Computed values

Calculations on MnGa6 (10-1) (P2_1/m, no. 11) with r²SCAN yield a work function of 4.21 eV.

With r²SCAN, we obtain for Co3Ni2AuTe2 (P3m1, no. 156) a formation energy of 0.06 eV/atom.

With RPBE, we obtain for ThCu4Zn (111) (F-43m, no. 216) an adsorption energy of C by RPBE of 2.98 eV.

Calculations on KMg2BiTe (Pnma, no. 62) with HSE06+D3 yield a formation energy of -0.76 eV/atom.

Calculations on Na4Ga3Ge3O12(OH) (P6_3, no. 173) with HSE yield a computed least direct gap of 3.56 eV and a computed band gap with spin-orbit coupling of 3.54 eV.

Calculations on Na3FeCrV3O12 (Ia-3, no. 206) with r²SCAN yield a magnetic moment of 0.10 μB/atom.

Calculations on NaTi5O4 (P6_3mc, no. 186) with r2SCAN+rVV10 yield a bulk modulus of 177 GPa.

Calculations on Ti3Mo2GeC4 (10-12) (P6_3/mmc, no. 194) with GGA-PBEsol yield a work function of 4.05 eV.

Calculations on the (001) surface of Ba4Zn2O (P4/nmm) with r²SCAN yield an adsorption energy of whole NH3 in r2SCAN of -0.47 eV.

With HSE, we obtain for VF4 (P2_1/c, no. 14) a computed band gap of 4.02 eV.

Calculations on La3Ni (Cmcm) (no spin) with r²SCAN yield a volume of 30.3 Å³/atom.

Calculations on Sr2Sc2O5 (R-3m) with r2SCAN+rVV10 yield a computed band gap of 3.04 eV.

With r²SCAN, we obtain for Pr2PdSn6 (130) (Cmmm, no. 65) a work function of 4.24 eV.

With r2SCAN+U, we obtain for Er8WMo7O24 (P1, no. 1) (remark: 4f moments left out) a largest atomic moment of 1.68 μB, a magnetisation of 0.00 T and a lead of parallel spins over the best other order of -52 meV per magnetic atom.

With r2SCAN+rVV10, we obtain for MgAl2Sb4I8 (P-3m1, no. 164) a computed band gap of 1.07 eV.

Calculations on Cu4Al4Si7Se10S8 (P1) with the study of doping limits (r2SCAN, against HSE06's band edges) yield a p-type doping limit above the valence-band top of 0.58 eV, a n-type doping limit below the conduction-band bottom of 0.59 eV and a lower doping limit of 0.58 eV.

With r2SCAN+U+rVV10, we obtain for the (0001) surface of AgFe(CO3)(SeO3) (R3) (remark: may be polar) a surface energy of 0.55 J/m2.

Calculations on BaTa3W3N9 (P31m, no. 157) with r²SCAN yield a bulk modulus of 161 GPa.

Calculations on Nb2NSe2 (R-3m, no. 166) with r2SCAN+rVV10 yield a barrier to sliding of 2.54 meV/Å² and a barrier to sliding, at the harder gap if there are two of 2.54 meV/Å².

Calculations on CaY4Si3O13 (P-3) with G₀W₀@r2SCAN yield a computed band gap by G0W0 of 7.33 eV.

With r2SCAN with spin-orbit coupling, we obtain for MgHg4SeS4 (I-4, no. 82) an inversion energy by r2SCAN (negative if inverted) of 0.49 eV.

With r²SCAN, we obtain for Cu15TaNb4S20 (001) (P-42m, no. 111) (a different cut) (remark: may be polar) a surface energy of 0.72 J/m2.

With PBE0, we obtain for LiMgVO4 (I-4, no. 82) a computed band gap of 6.31 eV. Experimentally, LiMgVO4 (Cmcm) has a band gap of 3.43 eV (powder, UV-Vis diffuse reflectance).

With r²SCAN, we obtain for DyUO4 (Fd-3m, no. 227) a shear modulus of 80 GPa and a Young's modulus of 212 GPa.

Calculations on the (111) surface of TlScO3 (Ibca) with r²SCAN yield an ionization potential of 6.19 eV.

With r2SCAN+rVV10, we obtain for In2GaAlTe4 (310) (I-42m, no. 121) a surface energy of 0.32 J/m2.

Calculations on the (10-1) surface of Mn2CrSbO6 (P-1) with r2SCAN+U yield an ionization potential of 4.48 eV.

Calculations on Rb2Mg3Mo6O16 (P6_3/mmc, no. 194) with r²SCAN yield a formation energy of -2.30 eV/atom.

Calculations on LaOs2B2 (I4/mmm) with r2SCAN+rVV10 yield a formation energy of -0.40 eV/atom.

Calculations on TiMnCo (Cmcm, no. 63) with r²SCAN yield a density of 6.61 g/cm³, an energy above competing phases of 46 meV/atom, a cohesive energy of 4.47 eV/atom and a states at Fermi level of 0.63 per eV per atom.

Calculations on the C_i defect in Ni3Ge2 (Cmcm, no. 63) with r²SCAN yield a binding energy of one added C atom of -2.53 eV, a volume that one added C atom takes up of 10.0 Å³ and a change of the cell's net moment with one C atom added of 0.00 μB.

With r²SCAN, we obtain for HfTaFeCoAs2 (Pmn2_1, no. 31) a shear modulus of 100 GPa and a Young's modulus of 255 GPa.